Within r2SCAN, orthorhombic La$_{4}$RhLi$_{3}$ [Pmm2, #25] (at the lattice parameters of La$_{4}$RhCu$_{3}$) is found to have a mean density of states in a window of roughly ±0.2 eV centred on E$_{F}$ of 0.908 states/eV per atom, a shear modulus (VRH average) of 5.66 GPa, an E$_{Hill}$ of 16.17 GPa, a VRH Poisson's ratio of 0.428, an aggregate compressional wave velocity V$_{P}$ of 2.819 km/s and a polycrystalline shear wave velocity of 0.997 km/s. trigonal TiNb$_{3}$CN$_{3}$ [P3m1, #156] was studied in r2SCAN, where its atomic volume equals 10.7 Å³ per atom. monoclinic BiCrCl$_{6}$ [C2, #5] (at the lattice parameters of BiCrBr$_{6}$) was studied in MGGAC, where its largest local spin magnetic moment μ$_{spin}$ equals 2.940 μ_B. When Ga2O3 (C2/m) is measured, the band gap is 4.8 eV (approximate). Ga2O3 [Pbcn] was studied in PBE0@PBE, where its computed band-gap energy equals 4.87 eV. A freestanding sheet of TiS$_{2}$ was studied in r2SCAN, where its ionization potential (IP) equals 6.10 eV. Within rev-vdW-DF2, monoclinic Cu$_{2}$CdSnS$_{4}$ [C2, #5] is found to have a formation energy of -0.36 eV per atom. tetragonal BaCa$_{2}$ScO$_{4}$F [I4/mcm, #140] was studied in SevenNet-0 (machine-learned potential) (remark: without LO-TO splitting), where its maximum zone-center phonon frequency (no LO-TO splitting) equals 637 1/cm. tetragonal PrAgAl$_{3}$ [I4mm, #107] was studied in LDA+U, where its mean density of states in a window of roughly ±0.2 eV centred on E$_{F}$ equals 3.015 states/eV per atom, its DOS spin polarization near E$_{F}$ equals 90.83 % and its largest local spin magnetic moment μ$_{spin}$ equals 1.913 μ_B. cubic SnS$_{2}$ [Fd$\bar{3}$m, #227] (3 GPa) was studied in HSE06, where its atomic volume equals 22.2 Å³ per atom. As measured, NbS2 (2H, P63/mmc) has a Debye temperature of 259 K (calorimetric, heat capacity). Within optPBE-vdW, cubic NbS$_{2}$ [Pa$\bar{3}$, #205] is found to have a polycrystalline shear wave velocity of 2.734 km/s and a Debye temperature from elastic constants of 343.0 K. orthorhombic InAlS$_{2}$Se [Cmc2$_{1}$, #36] was studied in rev-vdW-DF2, where its bulk modulus equals 36 GPa. Within r2SCAN, ScSbSe3 [Cc] is found to have a computed direct band gap of 1.056 eV. Experimentally, AlFe0.5Ni0.5 (alloy, Pm-3m) has a formation enthalpy of -89 kJ/mol (high-temperature direct synthesis calorimetry). Within HSE06, FeNiAl2 [P4/mmm] is found to have a formation energy of -0.33 eV per atom. KGdSeS [P2/m] was studied in HSE06, where its formation energy equals -1.99 eV per atom. Within HSE06, tetragonal Nb$_{2}$Ir$_{2}$GaBi [I$\bar{4}$2d, #122] is found to have an elastic modulus C$_{33}$ of 271.0 GPa, an elastic modulus C$_{44}$ of 81.07 GPa, a VRH Poisson's ratio of 0.322, an aggregate compressional wave velocity V$_{P}$ of 4.840 km/s, a polycrystalline shear wave velocity of 2.482 km/s and a Debye temperature from elastic constants of 308.7 K. Experiment gives BaBiO3 (C2/m) a volume of 16.51 Å³/atom (diffraction). monoclinic BaBiO$_{3}$ [C2/m, #12] was studied in r2SCAN, where its atomic volume equals 16.6 Å³ per atom. Within r2SCAN, trigonal Ni$_{3}$AgCu$_{2}$ [P3m1, #156] is found to have an atomic volume of 12.1 Å³ per atom. Within r2SCAN, Cs2NbBr2I4 [I4/mmm] is found to have an atomic volume of 41.7 Å³ per atom. orthorhombic Ag$_{2}$SnS$_{2}$Te [Cmc2$_{1}$, #36] was studied in LDA (remark: doubtful: it includes the strain energy of another functional's geometry), where its formation energy equals -0.16 eV per atom. Within r2SCAN+D3(BJ), Se [C2221] (remark: doubtful: it relaxed to a cell whose proportions differ from the given one's by over 8%) is found to have a m$_{e}$* of 0.66 m_e. Within PBEsol+DMFT, trigonal CoCu$_{2}$ [P$\bar{3}$m1, #164] ((0001) biaxial strain, ε = +1.5%) is found to have a maximum long-time d-shell magnetic moment in the paramagnetic phase of 0.949 μ_B, a largest instantaneous d-electron local moment of 1.637 μ_B and a quasi-particle mass in units of the bare band mass of 2.675. monoclinic SbSe$_{2}$ [C2/m, #12] ((001) biaxial strain, ε = +1%) was studied in LDA (remark: doubtful), where its m$_{e}$* equals 0.21 m_e. Within rev-vdW-DF2, trigonal ZrMoSnSe$_{6}$ [P3m1, #156] is found to have an atomic volume of 23.7 Å³ per atom. Within r2SCAN, cubic La$_{3}$Hg$_{3}$Sb$_{4}$ [I$\bar{4}$3d, #220] is found to have a D$_{calc}$ of 8.624 g/cc, a mean nearest-neighbour distance of 3.054 Å, a cell length a of 10.51 Å and a mean distance between the mercury site and the 8 closest atoms of 3.101 Å.